Calculated properties

[r2SCAN+rVV10] tungsten fluoride (WF₃) [C2/m], +2.4% biaxial strain in the (001) plane: ΔE vs. the undeformed cell = 14.40 meV per atom, average in-plane stress (σxx + σyy)/2 (tensile > 0) = 7.886 GPa
[r²SCAN] Au-Ag compound AuAg [R3̄m]: E_form = -0.1 eV/atom [measured: Ag0.5Au0.5 (alloy, Fm-3m): formation enthalpy = -0.95 kcal/mol (solid solution)]
[r²SCAN] Mg2SnGeAs4 [I-4]: E_form = -0.4 eV/atom
[HSE06] In4P3Sb [R3m]: E_form = -0.3 eV/atom
[HSE06] CaSnSSe [Pmm2]: mean atomic volume = 26 Å3/atom
[HSE06] AsInO₃ [Pna2₁]: theoretical minimum direct band gap = 3.799 eV
[optPBE-vdW] Co-Ni-Sn compound Co₂NiSn₂ [R3m]: mean atomic volume = 15 Å3/atom
[PET-MAD-S 1.6 (machine-learned potential)] BaSiF6 [Fm-3m], +3% biaxial strain in the (001) plane: mean atomic volume = 21 Å3/atom [measured: unstrained BaSiF6 (R-3m): volume = 13.08 Å³/atom (diffraction)]
[r2SCAN+SOC] Cu-Ga-Sn compound CuGaSn [P4/nmm]: mean atomic volume = 19 Å3/atom
[r²SCAN] Ag₂Te₃Mo₃O₁₆ [C2]: lattice parameter a = 10.34 angstrom, cell parameter along the b axis = 11.29 angstrom, lattice parameter c = 7.427 angstrom, calculated density = 5.539 g cm⁻³, average nearest-neighbor distance ⟨dNN⟩ = 1.870 angstrom, β angle of the conventional unit cell = 127.8 ° [measured: b = 11.296 Å (293 K, X-ray diffraction, on the paper's own axes)]
[LDA] zirconium tantalum boride (ZrTaB₄) [P6/mmm], 1 + 1 superlattice: mean atomic volume = 9 Å3/atom
[PET-MAD-S 1.6 (machine-learned potential)] Rb3CdH5 [I4/mcm], +1.6% biaxial strain in the (001) plane: mean atomic volume = 22 Å3/atom
[HSE06+D3(BJ)] Pt4S2Se5Te [P3m1] (remark: doubtful: it relaxed to a cell whose proportions differ from the given one's by over 8%): E_form = -0.5 eV/atom
[GGA-PBEsol] Al₄P₃As [P4̄m2], +0.8% uniaxial strain along [100]: mean atomic volume = 21 Å3/atom
[GGA-PBEsol] CdMnSe2 [Pmm2] (remark: not the ground state): bulk modulus B0 = 55 GPa
[M06-2X] potassium lithium aluminum hydride (K₂LiAlH₆) [Fm3̄m]: theoretical minimum direct band gap = 6.461 eV
[r²SCAN] Ti-Cu-Ga compound TiCuGa₂ [P4/mmm]: calculated density = 7.306 g cm⁻³, average nearest-neighbor distance ⟨dNN⟩ = 2.704 angstrom, lattice parameter a = 3.901 angstrom, lattice parameter c = 3.746 angstrom, mean bond length between the Ti site and its 12 nearest neighbours = 2.722 angstrom
[GGA-PBEsol] ScZrN [P-6m2], +1.5% biaxial strain in the (11-20) plane: mean atomic volume = 16 Å3/atom
[SCAN+rVV10] ZnCN₂ [R3̄m] (remark: doubtful): harmonic mean of the directional hole effective masses = 0.849 m0
[r2SCAN+rVV10] Ge₂S₂SeTe [P3m1]: DOS within ~0.2 eV of EF = 0.410 states/eV per atom
[r²SCAN] AgCuCdSiTe₄ [I4̄], +2% biaxial strain in the (110) plane: ΔE vs. the undeformed cell = 5.968 meV per atom, average in-plane stress (σxx + σyy)/2 (tensile > 0) = 1.593 GPa
[vdW-DF3-opt1] HgZn5S3Te3 [P3m1]: mean atomic volume = 25 Å3/atom
[GGA-PBEsol] indium aluminum nitride (InAlN₂) [Pmm2]: mean atomic volume = 13 Å3/atom
[CAM-B3LYP] magnesium telluride (MgTe) [R3̄m]: theoretical minimum direct band gap = 5.561 eV [measured: MgTe (F-43m): band gap = 3.5 eV (quoted in the Experimental column of Table 1)]
[HSE06] barium strontium oxide (BaSrO₄) [Cmmm], +0.5% biaxial strain in the (100) plane: theoretical minimum direct band gap = 4.231 eV
[r²SCAN] Cs₄STe [R3̄m]: mean atomic volume = 53 Å3/atom
[GGA-PBEsol] praseodymium nickel carbide (PrNiC₂) [Amm2]: mean atomic volume = 13 Å3/atom
[HSE06] calcium zinc aluminum silicide (CaZn₂AlSi) [Imm2]: min. optical phonon freq. at Γ (imag. as negative) = 108.9 cm⁻¹
[GGA-PBEsol] Ti₄Pt₄GeSi₃ [I4̄2m]: θD from elastic constants = 360.5 K
[PET-MAD-S 1.6 (machine-learned potential)] yttrium scandium silver sulfide (YScAg₂S₄) [Cmm2]: E_form = -1.5 eV/atom
[r2SCAN+D3(BJ)-ATM] Zr₂TiS₃H₃Cl₃ [Cm] (remark: without LO-TO splitting): highest Γ-point phonon frequency = 1416 cm⁻¹
[GGA-PBEsol] nickel boride (NiB₄) [R3̄m], +2% biaxial strain in the (0001) plane (remark: without LO-TO splitting): highest Γ-point phonon frequency = 945 cm⁻¹